Simulation summary

HISS+SOC run on Cd3Be2Se4Te (#160) finished: volume = 24.9 Å³/atom
r²SCAN run on Fr2ZnCdAs2 (P-6m2), +0.5% biaxial strain in the (0001) plane finished: volume = 34.6 Å³/atom
PBEsol run on Sr2YScAu4Zn4 (#12) finished: volume = 21.6 Å³/atom
optPBE-vdW run on ScAuGa (#189) finished: volume = 18.7 Å³/atom
r²SCAN run on Y5Ti3N8 (R-3m), -0.8% uniaxial strain along [1-100] finished: volume = 12.4 Å³/atom
CHGNet 0.3.0 (machine-learned potential) run on 9R perovskite barium metasilicate, +1.5% isotropic strain within the (0001) plane finished: volume = 12.6 Å³/atom
PET-OMat-S (machine-learned potential) run on ScIn3S6 (R-3), +1% biaxial strain in the (10-10) plane finished: volume = 22.7 Å³/atom
HSE06 run on MnCr2Co3 (#12) finished: volume = 10.2 Å³/atom
HSE06 run on YAgSSe (#4), P = 6 GPa finished: volume = 21.3 Å³/atom
r²SCAN run on KAlSe2 (#140) finished: volume = 26.2 Å³/atom
HSE06 run on K4NiPdTe4 (#12) finished: volume = 32.3 Å³/atom
revTPSS run on Cr2B (I4/mcm), +2% uniaxial strain along [001] finished: volume = 9.2 Å³/atom; vs expt.: unstrained Cr2B (I4/mcm): volume = 9.67 Å³/atom (diffraction)
PBEsol run on In4Bi3Sb (#107) finished: volume = 28.8 Å³/atom
r²SCAN run on InAl4NP4 (#160) finished: volume = 19.3 Å³/atom
HSE06 run on FeAlGe (#129) finished: volume = 14.0 Å³/atom
PBEsol run on Ba2PtNiO6 (#225) (remark: doubtful) finished: volume = 12.5 Å³/atom
PBEsol run on MoMnCu6 (#187) (remark: not the ground state) finished: volume = 12.3 Å³/atom
r²SCAN run on TiV4Cr (F-43m) (remark: doubtful: a missing or small moment may come from starting with too little spin, or none) finished: volume = 13.8 Å³/atom
MACE-MPA-0 (machine-learned potential) run on ordered YAuSi0.25Ge0.75 (#8) finished: volume = 21.0 Å³/atom
MACE-MPA-0 (machine-learned potential) run on Cu4AgSn (#5) finished: volume = 14.6 Å³/atom
r²SCAN run on LiTiHf2O6 (#87) finished: volume = 10.0 Å³/atom
PBEsol run on Nb8Pt (Fmmm) finished: volume = 17.1 Å³/atom
r²SCAN run on Mg2Si3 (Pnnm) finished: volume = 19.2 Å³/atom
r²SCAN run on CdMnAu2 (Fm-3m) finished: volume = 17.8 Å³/atom
SevenNet-l3i5 (machine-learned potential) run on Ca2ZnIn2 (#12) finished: volume = 27.3 Å³/atom
vdW-DF run on LiSnH (#11) finished: volume = 19.3 Å³/atom
r²SCAN run on HfZrIr6B (#216), +3% isotropic strain within the (001) plane finished: volume = 15.1 Å³/atom
SevenNet-0 (machine-learned potential) run on MgHg3S4 (R3m), +3% biaxial strain in the (11-20) plane finished: volume = 26.8 Å³/atom
r²SCAN run on palmierite-type Ba3Nb2O8, P = 1.5 GPa finished: volume = 17.1 Å³/atom; vs expt.: Ba3Nb2O8 (R-3m) at ambient pressure: volume = 17.29 Å³/atom (diffraction)
MS-PBEl run on CoPd5 (R32), at 6 GPa finished: volume = 13.8 Å³/atom
HSE06 run on lutetium orthophosphate (#88) finished: volume = 10.5 Å³/atom; vs expt.: LuPO4 (I41/amd): volume = 11.40 Å³/atom (diffraction)
r²SCAN run on In2BSbAs2 (Imm2) finished: volume = 25.0 Å³/atom